HSE06 predicts that Ga$_4$Al$_3$P$_2$As$_5$ (space group Imm2) has a heat of formation of -0.55 eV atom⁻¹.

r2SCAN gives Pt$_7$Ge (space group Fm$\bar{3}$m) a bulk modulus B of 251 GPa.

MACE-MPA-0 (machine-learned potential) gives BaPtGe$_2$ (space group R$\bar{3}$m) a V/N of 24.3 Å^3/atom.

OFR2 predicts that orthorhombic FeB$_4$ (uniaxially strained by +1% along [010]) has a V/N of 7.2 Å^3/atom. When unstrained FeB4 (Pnnm) is measured, the volume is 7.28 Å³/atom (diffraction).

PET-OMAD-S (machine-learned potential) predicts that Zn$_4$GeSb$_3$ (space group Pm$\bar{3}$m) has a V/N of 20.9 Å^3/atom.

HSE06 predicts that Ag$_2$NiGeSe$_4$ (space group I$\bar{4}$) (spins antiparallel between neighbouring (110) planes) has a highest spin moment of any atom of 1.527 μB.

r2SCAN+D4 predicts that downeyite (SeO$_2$) has an absorption edge at α = 10 μm⁻¹ of 4.395 eV, an optical reflectance for 589 nm light of 13.25 %, a 589 nm refractive index of 2.145, a 589 nm extinction coefficient of 0.000, a 193 nm refractive index of 1.896 and a 193 nm extinction coefficient of 1.274. Experimentally, it has a refractive index of 1.76 (at 589 nm).

r2SCAN predicts that La3HfN2 (space group I4/mmm) has a heat of formation of -1.07 eV atom⁻¹.

HISS gives HfPdCu (space group I4mm) (-1.5% isotropic strain within the (110) plane) a theoretical bandgap energy of 0.00 eV.

r2SCAN predicts that ordered Cd$_{0.5}$Hg$_{0.5}$O (space group P4/nmm) has a heat of formation of -0.74 eV atom⁻¹.

HSE06 gives HfWTi$_2$Si$_4$ (space group Pmm2) a V/N of 15.4 Å^3/atom.

r2SCAN predicts that CuNbO$_3$ (space group R$\bar{3}$) (remark: doubtful) has a hole effective mass (harmonic mean over directions) of 4.703 m₀.